CN (Pnnm): theory against experiment

### Bulk modulus
| source | value | notes |
|---|---|---|
| DFT-PBEsol | 355.7 GPa | calculated |
| DFT-HSE06 | 379.1 GPa | calculated |
| WC | 346.8 GPa | calculated |
| DFT-r2SCAN | 360.4 GPa | calculated |
| MACE-MPA-0 (machine-learned potential) | 282.8 GPa | calculated |
| expt. | 365 GPa | single crystal, single-crystal XRD on decompression |